DFT results

| compound | symmetry | method | atomic volume [A^3/atom] | experiment |
|---|---|---|---|---|
| AsBaFSe$_2$ | P-1 | r2SCAN+rVV10 | 26 | - |
| AsGaO$_4$ | I-4 | r2SCAN | 16 | AsGaO4 (P3121): volume = 13.61 Å³/atom (173 K, diffraction) |
| CaInY | P3m1 | r2SCAN | 30 | - |
| Li$_3$Pa$_2$PuSe$_6$ | C2/m | r2SCAN | 24 | - |